According to PBE, the (112̄0) surface plane of trigonal In₃P₂As (space group No. 156) (8.5 Å thick layer) has a surface energy of 0.51 J/m².

At the PBEsol level, a (110)-oriented film of barium sulphide (thickness of about 11 Å, with substitution of the outermost Ba by Sr) shows a calculated E_g of 1.60 eV.

At the PBEsol level, a neutral vacant hafnium site (Va_Hf) in a sheet of hafnium nitride bromide (24-atom supercell, elemental reference states) shows a defect formation enthalpy ΔH_f of 12.62 eV.

At the PBE level, an aluminum-on-silicon substitution (Al_Si) (site 2 of 2) in tetragonal ordered Ge₀.₅Si₂.₅N₄ (space group No. 82) (1/10 substitution) shows a total spin magnetic moment of the cell of 0.999 μB and a largest on-site spin moment of 0.063 μB.

At the PBE level, Ga substituting for Sn (site 1 of 3) in SnC (space group P63mc) (4.17% Ga) shows a lattice constant a of 3.582 angstrom, a c lattice constant of 17.59 angstrom, a ⟨d_NN⟩ (dopant site, 4-fold coordination) of 2.103 angstrom and a relative change in mean atomic volume of -0.929 %.

At the rSCAN level, a tungsten-on-molybdenum substitution (W_Mo) (next to 5 Ge and 4 Si) in orthorhombic MoGeSi (space group No. 31) (25% W doping) shows an average DOS within approximately ±0.4 eV of the Fermi level of 0.105 states/eV per atom.

According to PBEsol, the neutral lithium self-interstitial (Liᵢ) in rhombohedral lithium hexafluorophosphate (space group No. 148) (+3% biaxial strain in the (0001) plane of the ordered structure, 32-atom supercell, referenced to the pure elements) (remark: doubtful: it includes the strain energy of another functional's geometry) has a defect formation enthalpy ΔH_f of 0.35 eV.

At the PET-MAD-S 1.6+D3(BJ) (machine-learned potential) level, a neutral vacant sulfur site (Va_S) (site 1 of 3) in trigonal ordered SnS₁.₅Se₀.₅ (space group No. 156) (24-atom supercell, elemental reference states) shows a defect formation enthalpy ΔH_f of 2.17 eV.

At the r2SCANh level, monoclinic Al₅GaAs₄Sb₂ (space group No. 8) shows a calculated E_g of 1.84 eV.

According to PET-OMAD-S (machine-learned potential), Ge2HfSi3N8 (space group Pm) has a V/N of 11.9 Å3/atom.

At the PBEsol level, orthorhombic AlBAs₂ (space group No. 24) shows a lattice constant a of 5.247 angstrom, a unit-cell parameter b of 5.368 angstrom and a c lattice constant of 20.29 angstrom.

At the PBEsol level, the (100) surface plane of orthorhombic TiCuAl₂ (space group No. 31) (8.2 Å thick layer) shows an average DOS within approximately ±0.2 eV of the Fermi level of 0.729 states/eV per atom.

At the MACE-MPA-0 (machine-learned potential) level, hexagonal Y₃FeCu (space group No. 176) shows a θ_D from the mean sound velocity of 213.9 K.

According to r2SCAN+D3(BJ), rhombohedral Bi (space group R-3m) (remark: doubtful) has an average DOS within approximately ±0.2 eV of the Fermi level of 0.026 states/eV per atom.

According to SevenNet-0 (machine-learned potential), orthorhombic In₃GaAlP₅ (space group No. 44) has a θ_D from the mean sound velocity of 304.7 K.

At the PET-OMAD-S (machine-learned potential) level, the (101̄0) surface plane of hexagonal zirconium mononitride (space group No. 194) (11.0 Å thick layer) shows a surface energy of 2.14 J/m².

At the PBE+D4 level, the (110) surface plane of chalcopyrite copper aluminum telluride (6.4 Å thick layer) shows an ionization energy of 5.06 eV.

At the PBE level, the (11-20) surface of ZnSiN2 (space group R3m) (9.2 Å film) shows a surface energy of 0.92 J/m².

According to PBE, W3MoSi8 (space group Pmmm) has a lattice constant a of 3.224 angstrom, a unit-cell parameter b of 6.454 angstrom and a c lattice constant of 7.863 angstrom.

According to r2SCAN, cubic CoIr₃ (space group No. 221) (remark: doubtful: it includes the strain energy of another functional's geometry) has a ΔE_f of 0.12 eV/atom.

According to WC, Si4GeC3 (space group P-43m) (remark: doubtful) has an average DOS within approximately ±0.4 eV of the Fermi level of 0.116 states/eV per atom.

According to PBE, Mg substituting for Li (site 1 of 2) in Li2AgF4 (space group C2/c) (12.5% Mg) has a lattice constant a of 11.40 angstrom, a unit-cell parameter b of 5.993 angstrom, a c lattice constant of 5.108 angstrom, a ⟨d_NN⟩ (dopant site, 6-fold coordination) of 2.004 angstrom and a relative change in mean atomic volume of 2.292 %.

According to PET-OMat-S (machine-learned potential), monoclinic Ba₂SnPbS₄ (space group No. 4) has a bulk modulus B_0 of 25 GPa.

According to PET-OMat-S (machine-learned potential), tetragonal RhNiAl₂ (space group No. 123) has a V/N of 12.8 Å3/atom.

According to mBJ, orthorhombic HfSn₂GeO₈ (space group No. 44) has a calculated maximum gap around the Fermi energy of 3.389 eV and a calculated energy gap between occupied and unoccupied states of 3.389 eV.

According to PBE, the (100) surface plane of tetragonal LiMnAs (space group No. 129) (9.6 Å thick layer) (remark: not the ground state) has an average DOS within approximately ±0.2 eV of the Fermi level of 0.472 states/eV per atom, a degree of spin polarisation around E_F of -0.15 % and a largest on-site spin moment of 2.920 μB.

According to HSE06@PBE, a two-dimensional (2D) nanosheet of alpha-germanium monosulfide (1 layer thick) has a calculated E_g of 2.29 eV. As measured, GeS (Pnma) has a band gap of 1.6 eV (nanostructure, 60 layers, absorption edge).

According to PBEsol, the (112̄0) surface plane of rhombohedral InGaNSb (space group No. 160) (5.8 Å thick layer) (remark: doubtful) has a vacuum work function of 4.67 eV.

According to PW91, tetragonal BaSrRuO₄ (space group No. 107) (remark: doubtful: it includes the strain energy of another functional's geometry) has a ΔE_f of -2.20 eV/atom.

According to r2SCAN, neutral interstitial fluorine (Fᵢ) in tetragonal ThAgPO (space group No. 129) (32-atom supercell) has a greatest distance moved by any host atom of 0.184 angstrom.

According to PET-MAD-S 1.6 (machine-learned potential), a neutral Sn vacancy in AuSn2 (space group Fm-3m) (24-atom cell, Sn-rich) has a defect formation enthalpy ΔH_f of 0.37 eV.

According to PBEsol, a gallium-on-tin substitution (Ga_Sn) in rhombohedral ordered Sn₀.₁Ge₀.₉ (space group No. 160) (1/4 substitution) has a lattice constant a of 4.050 angstrom, a c lattice constant of 49.98 angstrom, a ⟨d_NN⟩ (dopant site, 4-fold coordination) of 2.429 angstrom and a relative change in mean atomic volume of -1.465 %.